Crystal & Symmetry & System & Method & Remark & Result & lab value \\
\hline
K14Mn2O9 & P-3, No. 147 & - & PBE+U & - & largest spin moment on one atom 4.530 μB & - \\
zinc-blende InP & F-43m & +2.4% biaxial strain in the (110) plane, other dimensions held & GGA-PBE & - & mean distance to the nearest neighbour 2.607 Å; shortest distance from In to its first shell of neighbours 2.607 Å; longest distance from In to its first shell of neighbours 2.626 Å & - \\
Mo4S3Te5 & Cm & -1.2% uniaxial strain along [010] & r2SCAN+rVV10 & - & longest distance from Te to its first shell of neighbours 2.740 Å; mean transverse strain 0.243 % & - \\
BaAl2SnO6 & R32 & - & MACE-MPA-0+D3(BJ) (machine-learned potential) & - & lowest optical phonon at the zone centre (negative if imaginary) -219.8 cm⁻¹ & - \\
YGaN2 & I41/amd, No. 141 & - & HSE06@PBE & - & theoretical smallest direct gap 2.813 eV & - \\
anatase titanium dioxide & I41/amd, No. 141 & biaxial ε∥ = -1%, (001) plane & GGA-PBEsol & - & theoretical smallest direct gap 2.501 eV & unstrained TiO2 (anatase, I41/amd): smallest direct gap 3.5 eV \\
HfSi3C3Sn & P3m1 & - & SevenNet-l3i5 (machine-learned potential) & doubtful: it includes the strain energy of another functional's geometry & energy of formation 0.06 eV/atom & - \\
ordered Ge0.5Si2.5N4 & Pm, No. 6 & shear strain of +2.25% between the [001] and [010] directions & GGA-PBE & - & mean electron mass 0.46 m_e & - \\
wurtzite SiGe & P63mc & -1.5% uniaxial strain along [1-100] & Tersoff (force field) & - & energy relative to the unstrained cell 2.198 meV/atom; uniaxial stress, positive in tension -2.200 GPa & - \\
rhombohedral graphite (carbon) & R-3m, No. 166 & starting from the C2/m structure & DFT-LDA & - & elastic constant C33 36.62 GPa; elastic constant C44 5.38 GPa; Poisson's ratio (Hill average) 0.202 & C (diamond, Fd-3m): Poisson's ratio 0.07 (CVD) \\
Cu4CoNiSn2 & Amm2 & +2.4% uniaxial strain along [001] & GGA-PBEsol & - & density of states within about 0.2 eV of the Fermi level 0.582 states/eV per atom & - \\
BaPbZrSnO6 & P4mm & at 5 GPa & r2SCAN meta-GGA & doubtful & hole mass (harmonic mean over directions) 1.720 m_e & - \\
Ru2Ni & P-3m1, No. 164 & - & MACE-MPA-0 (machine-learned potential) & - & lowest optical phonon at the zone centre (negative if imaginary) 101.6 cm⁻¹ & - \\
MoGeSi & Cmcm, No. 63 & - & r2SCAN+rVV10 & doubtful & density of states within about 0.2 eV of the Fermi level 0.095 states/eV per atom & - \\
Pb2SeTe & Imma & - & PET-MAD-S 1.6 (machine-learned potential) & - & volume 32.5 Å³/atom & - \\
ordered In0.4Al0.6P0.4As0.6 & Cm, No. 8 & +2.4% uniaxial strain parallel to [001] & PET-OMAD-S (machine-learned potential) & - & energy relative to the unstrained cell 4.395 meV/atom; uniaxial stress, positive in tension 2.512 GPa & - \\
Mg3CuO4 & Pm-3m, No. 221 & biaxial ε∥ = -1%, (001) plane & PET-OMat-S (machine-learned potential) & - & volume 9.5 Å³/atom & - \\
W2SnS6 & P3m1, No. 156 & - & r2SCAN+rVV10 & - & density of states within about 0.2 eV of the Fermi level 0.044 states/eV per atom & - \\
AgAu3O2 & R-3m, No. 166 & biaxial ε∥ = +1.5%, (0001) plane & HSE06@PBE & - & theoretical smallest direct gap 1.917 eV & - \\
Sr2NbTiO6 & P4/mmm, No. 123 & +2% uniaxial strain parallel to [001] & GGA-PBE & - & theoretical band gap 0.00 eV & - \\
NaBiSe2 & R-3m, No. 166 & lattice parameters set to AgBiSe2 values & PET-MAD-S 1.6 (machine-learned potential) & - & lowest optical phonon at the zone centre (negative if imaginary) 77.34 cm⁻¹ & - \\
NiAs-type chromium monotelluride & - & ferromagnetic (0001) sheets with alternating magnetization & DFT-LDA & - & net moment 0.00 μB/atom & CrTe (NiAs-type hexagonal, P63/mmc): saturation moment per atom 1.15 μB (2 K, vibrating sample magnetometry) \\
rhodium metal & - & at a pressure of 6 GPa & DFT-LDA & - & density of states within about 0.2 eV of the Fermi level 1.183 states/eV per atom; mean Fermi velocity 6.573 10⁵ m/s & - \\
HfZrSiPd & Pm, No. 6 & - & PET-MAD-S 1.6 (machine-learned potential) & - & energy of formation -0.71 eV/atom & - \\
In3As2Sb & Imm2, No. 44 & -3% uniaxial strain parallel to [100] & GGA-PBE & - & energy relative to the unstrained cell 5.850 meV/atom; uniaxial stress, positive in tension -1.981 GPa & - \\
Ta2O5 & Cm & - & HSE06@PBE & - & theoretical smallest direct gap 5.077 eV & Ta2O5 (Amm2): band gap 4.0 eV (powder, diffuse reflectance) \\
ordered Zr0.5Ti0.5O2 & I-4m2, No. 119 & biaxial ε∥ = +1%, (001) plane & GGA-PBE & - & volume 13.3 Å³/atom & - \\
TaVO5 & Pmm2, No. 25 & shear strain of +3% between the [010] and [001] directions & r2SCAN meta-GGA & - & mean distance to the nearest neighbour 1.798 Å; shortest distance from O to its first shell of neighbours 1.600 Å; longest distance from O to its first shell of neighbours 2.048 Å & - \\
Ge3Si11 & R3m, No. 160 & -1% uniaxial strain parallel to [0001] & GGA-PBEsol & doubtful: the gap is so narrow that the bands may be inverted & mean electron mass 0.28 m_e & - \\
SrPbRu2O6 & Fm-3m & - & PET-OMat-S (machine-learned potential) & - & shear modulus (Hill average) 56.82 GPa; Young's modulus (Hill average) 152.1 GPa; elastic constant C11 231.8 GPa; elastic constant C12 119.2 GPa; elastic constant C44 57.20 GPa; Poisson's ratio (Hill average) 0.338 & - \\
Cu2CdSnO4 & C2/m, No. 12 & biaxial ε∥ = +0.75%, (001) plane & HSEsol & - & theoretical band gap 1.36 eV & - \\
L12 Ni3Fe & - & +1% strain along the [001] axis, no transverse cell relaxation & EAM (force field) & - & energy relative to the unstrained cell 1.278 meV/atom; uniaxial stress, positive in tension 3.865 GPa & - \\